Simulation summary

DFT (r2SCAN) run on Pt₃PdLa₄Si₄ in C2 finished: unit cell dimension a = 6.046 Å, b lattice parameter = 14.63 Å, length of lattice vector c = 6.042 Å, theoretical density = 8.451 g/cm³, average nearest-neighbour interatomic distance = 2.694 Å, interaxial angle β in the conventional cell = 90.48 deg
rev-vdW-DF2 run on TiCaO₃ in P4mm finished: V/N = 12 Å3/atom; vs experimental value: TiCaO3 (Pnma): volume 11.18 Å³/atom (diffraction)
DFT (r2SCAN) run on Ga₇P₂As₃Sb₂ in R3m, on the lattice of In7P2As3Sb2 finished: average nearest-neighbour interatomic distance = 2.612 Å, mean distance between the gallium site and the 4 closest atoms = 2.678 Å
SevenNet-0 (machine-learned potential) run on Cu₄AgNi₂Ru in R3̄m finished: c11 = 226.2 GPa, c12 = 138.3 GPa, c13 = 106.9 GPa, c33 = 212.4 GPa, c44 = 21.36 GPa
GFN1-xTB (tight binding) run on Pb₄SSeTe₂ in P4/mmm finished: V/N = 28 Å3/atom
DFT (PBEsol) run on PdPtCo₆ in Fm3̄m finished: V/N = 12 Å3/atom
DFT (r2SCAN) run on CoGe in P6₃/mmc, started as wurtzite finished: V/N = 16 Å3/atom
DFT (r2SCAN) run on AlCrF₆ in P4/mmm, P4/mmm order with 67% unlike pairs finished: net magnetization = 0.4 μ_B/atom
DFT (PBEsol) run on Ni₇Fe₃ in C2/m, +3% biaxial strain in the (001) plane finished: electron spin polarization in an energy window around EF = -62.79 %, highest spin moment of any atom = 2.881 μ_B, strain energy per atom = 21.30 meV per atom, mean in-plane stress σ∥ (positive = tensile) = 9.970 GPa
TM run on Al₃U in Pm3̄m, +2.25% uniaxial strain along [001] (remark: not the ground state) finished: density of states within about 0.2 eV of the Fermi energy = 0.969 states/eV per atom, electron spin polarization in an energy window around EF = 52.01 %, highest spin moment of any atom = 2.081 μ_B, strain energy per atom = 3.398 meV per atom, axial stress under uniaxial loading (tensile positive) = 2.802 GPa
rVV10 run on CoO in F4̄3m, spins parallel finished: net magnetization = 1.3 μ_B/atom
DFT (r2SCAN) run on Pd2NiSn4 in R-3m finished: unit cell dimension a = 4.210 Å, theoretical density = 8.755 g/cm³, average nearest-neighbour interatomic distance = 2.641 Å
EV93 run on Pb₂SrTe₃ in Immm finished: average electron effective mass = 0.18 m0
r2SCAN+D3(BJ) run on Ti2SnSe6 in P-31m finished: density of states within about 0.2 eV of the Fermi energy = 0.209 states/eV per atom
DFT (PBEsol) run on In3Ga4P6As in R3m, +3% biaxial strain in the (0001) plane finished: calculated minimum vertical band gap = 0.459 eV
PBE0 run on BiIn₄As₂Sb in C222, C222 order (remark: doubtful: it includes the strain energy of another functional's geometry) finished: configurational energy (P4̄m2 ordering taken as zero) = 0.848 meV per atom
SevenNet-0 (machine-learned potential) run on NbTaAsP in Cm finished: bulk elastic modulus = 166 GPa
DFT (LDA) run on MoAsP in Pca2₁, +2% biaxial strain in the (001) plane finished: calculated energy gap = 0.0 eV
DFT (PBEsol) run on PdPtFe₄ in F4̄3m, spins tetrahedral finished: net magnetization = 0.0 μ_B/atom
MS-PBEl run on HfN in P6₃/mmc, -2.25% uniaxial strain along [0001] finished: V/N = 11 Å3/atom; vs experimental value: unstrained HfN (Fm-3m): volume 11.53 Å³/atom (diffraction)
hybrid DFT (HSE06) run on MgHg3S2Se2 in Fmm2, on the lattice of MgCd3S2Se2 finished: average nearest-neighbour interatomic distance = 2.523 Å, mean distance between the mercury site and the 4 closest atoms = 2.609 Å
DFT (PBEsol) run on CdFeC2O6 in R-3, spins alternating (0001) planes finished: V/N = 10 Å3/atom
DFT (LDA) run on CoRh₂Ge in I4/mmm (remark: without LO-TO splitting) finished: ω_max(Γ) = 265 1/cm
r2SCAN+D3(BJ)-ATM run on CdSbS₂Cl in C2/m finished: enthalpy of formation = -0.8 eV atom⁻¹